Calculated properties

LDA predicts that LiNbO3-type ZnGeO3 (space group R3c) ((11-20)-plane biaxial strain: -0.8%) has a theoretical energy band gap of 1.81 eV.
N12 gives C6Br6 (space group P21/c) (+1.5% biaxial strain in the (100) plane, other dimensions held) a theoretical energy band gap of 2.51 eV.
RS-DDH gives Cs4In4As3P (space group P1) a theoretical energy band gap of 1.08 eV.
GAM gives BiNiO3 (space group R3c) (-1% [0001] uniaxial strain) a theoretical energy band gap of 0.00 eV. Experiment gives unstrained BiNiO3 (triclinic distorted perovskite, P-1) a band gap of 1.1 eV (powder, soft X-ray emission and absorption).
DD-RSH-CAM gives C16H15 (space group P-1) (under 1 GPa pressure) a theoretical energy band gap of 2.29 eV.
PBEsol predicts that Zn2GaAl (space group C2/m) ((001)-plane biaxial strain: -1.2%) has a theoretical energy band gap of 0.00 eV.
HSE06 predicts that ZrGeW2Si2 (space group Amm2) has a theoretical energy band gap of 0.00 eV.
DD-r²SCANH gives C6H2B2Cl2O4 (space group P-1) a theoretical energy band gap of 6.13 eV.
DD-PBE0 predicts that K2CaCl4 (space group I4/mmm) has a theoretical energy band gap of 8.09 eV.
PBEsol predicts that ScPtNiCu (space group Pmmm) has a theoretical energy band gap of 0.00 eV.
r2SCAN gives Au4CdHgBr8 (space group Amm2) (at the lattice parameters of Ag4CdHgBr8) a theoretical energy band gap of 1.39 eV.
PBEsol gives Ti3MoN4 (space group R-3m) ((0001)-plane biaxial strain: +2%) a theoretical energy band gap of 0.00 eV.
r²SCAN-L gives TeS2 (space group P63/mmc) a theoretical energy band gap of 0.51 eV.
HISS gives NbMnAl (space group P63/mmc) (at the lattice parameters of NbMnGa) a theoretical energy band gap of 0.00 eV.
PBEsol predicts that VAu2 (space group Cmcm) (-1.5% biaxial strain in the (001) plane) has a theoretical energy band gap of 0.00 eV.
r²SCAN+D3(BJ)-ATM predicts that C5H4N2O2 (space group P21/m) (at 4 GPa) has a theoretical energy band gap of 2.94 eV.